Computed values

At the DFT (PBEsol) level, ThCd2 in #191 shows a volume of 24.5 Å³/atom. At the PET-OMAD-S (machine-learned potential) level, GaAlNP in #156 shows a volume of 15.5 Å³/atom. At the PBE+D3(BJ) level, NiO2 in #227 shows a B0 of 104 GPa. At the PBE+D3(BJ) level, WMo3S8 in #25 shows a directionally averaged hole effective mass (harmonic mean) of 0.694 m0. At the HSE06@PBE level, a sheet of InGaSe2 (+2.4% biaxial strain in its plane) (remark: doubtful) shows an electron affinity of 4.39 eV. According to DFT (LDA), wurtzite MgTe in P63mc (-1.2% biaxial strain in the (0001) plane) has a volume of 32.5 Å³/atom. Measurements on unstrained MgTe (P63mc) find a volume of 32.42 Å³/atom (diffraction). According to DFT (PBE), Sn2GeSiO8 in #35 (+3% (010) biaxial strain) has a lattice constant a of 6.680 Å, a length of lattice vector b of 6.435 Å, a c lattice constant of 6.241 Å, a density of 5.770 g/cc, an average nearest-neighbor distance ⟨dNN⟩ of 1.914 Å and a shortest center-to-vertex distance in the Ge coordination polyhedron of 1.929 Å. At the PET-OMat-S (machine-learned potential) level, NbSiC2 in P3m1 (remark: without LO-TO splitting) shows a highest optical phonon frequency at Γ of 771 1/cm.